First-principles data

We ran DFT-PBEsol on Fe₂Co₃NiO₈ (#166) (remark: doubtful) and found that its volume is 9.4 Å^3/atom.
When SnPbSe2 (P4/mmm) is calculated with PET-MAD-S 1.6 (machine-learned potential), the volume is 28.5 Å^3/atom.
When Si₃C₂Ge (#20) is calculated with DFT-PBEsol, the volume is 13.3 Å^3/atom.
When Na₃Sb (#71) is calculated with DFT-PBEsol, the volume is 25.7 Å^3/atom. In the lab, Na3Sb (P63/mmc) shows a volume of 29.48 Å³/atom (diffraction).